Calculated properties

Crystal	Space group	System	Functional	Remark	Result	experiment
NbTaK2O6	P4mm	biaxially strained by -2% in the (001) plane	SevenNet-l3i5 (machine-learned potential)	-	E_strain 11.23 meV per atom; average in-plane normal stress (+ tensile, − compressive) -6.476 GPa	-
ordered W0.5Mo0.5	Cmmm	-	DFT (LDA)	-	average DOS within approximately ±0.2 eV of the Fermi level 0.534 states/eV per atom	-
NiPdPtRu	Pmmm	shear strain of +1.5% between the [001] and [010] directions	PET-OMAD-S (machine-learned potential)	-	E_strain 1.265 meV per atom; τ 1.995 GPa	-
NbTiSi4	F222	uniaxially strained by +1.6% along [100]	DFT-PBEsol	-	volume 14.2 Å³ per atom	-
PtSnS4	-	2D form, lattice parameters set to SnPtSe4 values	hybrid DFT (HSE06)	-	E_vac − E_CBM 4.67 eV	-
ordered Ge0.9Si0.1	R3m	uniaxially strained by -1% along [11-20]	DFT (LDA)	-	⟨ε_⊥⟩ 0.195 %	-
MnCaF4	I4/mcm	(001) biaxial strain, ε_∥ = +2.4%, ε_⊥ = 0	DFT-PBE	-	average nearest-neighbour interatomic distance 2.140 Å; shortest center-to-vertex distance in the Mn coordination polyhedron 2.086 Å; distance from Mn to its farthest first-shell neighbor 2.086 Å	-
SnSi4C2Ge3	Cm	-	DFT-PBE	-	shortest center-to-vertex distance in the Sn coordination polyhedron 2.248 Å; distance from Sn to its farthest first-shell neighbor 2.248 Å	-
PdFeB2	Amm2	-	DFT-PBEsol	-	mass density 8.445 g cm⁻³; average nearest-neighbour interatomic distance 1.990 Å; a-axis lattice constant 3.058 Å; length of lattice vector b 3.045 Å; c-axis lattice parameter 7.765 Å; mean bond length between the Pd site and its 7 nearest neighbours 2.265 Å	-
perovskite potassium metatantalate	-	-	DFT-PBEsol	doubtful	hole eff. mass (directional harmonic avg.) 1.458 m0	-
Pb2KCsI6	P4/mmm	-	MACE-MPA-0 (machine-learned potential)	without LO-TO splitting	top zone-centre optical mode 128 cm-1	-
stishovite (silicon(IV) oxide)	-	-	PBE0	-	theoretical minimum direct band gap 8.321 eV	optical gap = 8.75 eV (single crystal, 290 K, optical absorption threshold)
copper dioxide (CuO2)	Cmcm	under 20 GPa	rev-vdW-DF2	-	volume 8.3 Å³ per atom	CuO2 (Fmmm) at ambient pressure: volume = 18.93 Å³/atom (diffraction)
Al3Cu2Co	P4/mmm	-	DFT-PBEsol	-	volume 12.3 Å³ per atom	-
chalcopyrite magnesium germanium diphosphide	-	lattice parameters set to MgSiP2 values	DFT (LDA)	-	CBM effective mass 0.35 m0	-
niobium monoarsenide (NbAs)	I4_1md	-	DFT (r2SCAN)	-	volume 17.6 Å³ per atom	volume = 17.39 Å³/atom (diffraction)
orthorhombic NiTiSi	Pnma	biaxially strained by -1.5% in the (100) plane	PET-MAD-S 1.6 (machine-learned potential)	-	E_strain 5.922 meV per atom; average in-plane normal stress (+ tensile, − compressive) -4.952 GPa	-
NiFeCl4	Cmmm	-	DFT-PBE	-	average DOS within approximately ±0.2 eV of the Fermi level 0.776 states/eV per atom; spin polarization ratio near the Fermi energy -53.29 %; highest spin moment of any atom 3.409 Bohr magnetons	-
ordered W0.5Mo0.5O3	Fm-3m	uniaxially strained by -0.5% along [111]	DFT-PBE	-	E_strain 0.197 meV per atom; uniaxial stress (tension positive) -0.906 GPa	-
AuInS2	P3m1	-	MACE-MPA-0 (machine-learned potential)	-	bulk elastic modulus 32 GPa	-
YGe2SbTe5	P3m1	-	LDA (VWN)	-	theoretical band gap E_g 0.51 eV	-
AgCu3Br4	P-43m	-	SCAN	-	CBM effective mass 0.18 m0	-
SnHfCd4O8	P2/m	biaxially strained by -0.5% in the (010) plane	DFT-PBE	-	E_strain 0.616 meV per atom; average in-plane normal stress (+ tensile, − compressive) -1.257 GPa	-
AlGa2In2As5	Cm	uniaxially strained by +1.5% along [001]	GFN1-xTB (tight binding)	-	volume 24.1 Å³ per atom	-